[PBE+D3(BJ)] trigonal Hf2S3Se [P3m1], (0001) in-plane biaxial strain of -3%: εzz (z normal to the (0001) plane) = 1.081 %
[DFT (PBEsol)] orthorhombic Mn2FeCo [Immm], (001) plane strained biaxially by +2.4%, remaining dimensions unchanged (remark: doubtful): net magnetization = 1.72 μB/atom
[GFN1-xTB (tight binding)] orthorhombic SnSi5Ge6 [Pmm2] (remark: doubtful: the gap is so narrow that the bands may be inverted): directional harmonic mean hole mass ⟨1/mh*⟩⁻¹ = 0.306 m_e
[WC] cubic VNiSi [F-43m]: net magnetization = 0.29 μB/atom
[DFT (PBE)] tetragonal Nb4Pd3P8 [P-4m2], external pressure of 3 GPa: unit cell dimension a = 3.573 Å, length of lattice vector c = 17.76 Å, ρ = 6.873 g/cm^3, average distance from each atom to its closest neighbor = 2.500 Å, shortest bond length from P to its first coordination sphere = 2.374 Å, maximum distance from P to its first-shell neighbors = 2.692 Å
[PET-MAD-S 1.6 (machine-learned potential)] SnSi4C5 [I-4]: B0 = 194 GPa
[rev-vdW-DF2] rhombohedral AuAlNI [R3m]: E_form = -0.32 eV/atom
[DFT (PBEsol)] zinc-blende gallium(III) arsenide [F-43m], (110) in-plane biaxial strain of +2% (remark: doubtful: the gap is so narrow that the bands may be crossed or inverted): calculated bandgap energy = 0.06 eV; vs lab value: unstrained GaAs (zincblende, F-43m): band gap = 1.42 eV (300 K, spectroscopic ellipsometry)
[GFN1-xTB (tight binding)] cubic Si7C [P-43m]: density of states N(E) averaged over approximately EF ± 0.2 eV = 0.142 states/eV per atom, Voigt–Reuss–Hill shear modulus = 52.67 GPa, Hill-averaged Young's modulus = 135.5 GPa, elastic stiffness constant C11 = 155.6 GPa, elastic stiffness constant C12 = 80.94 GPa, elastic stiffness constant C44 = 66.31 GPa
[MACE-MPA-0 (machine-learned potential)] rhombohedral In2AlGaO6 [R3]: volume per atom = 11.0 Å³ per atom
[DFT (LDA)] trigonal Ga2BN2Sb [P3m1]: volume per atom = 13.5 Å³ per atom
[DFT (PBE)] tetragonal FeMnNi [I4mm] (remark: not the ground state): calculated bandgap energy = 0.00 eV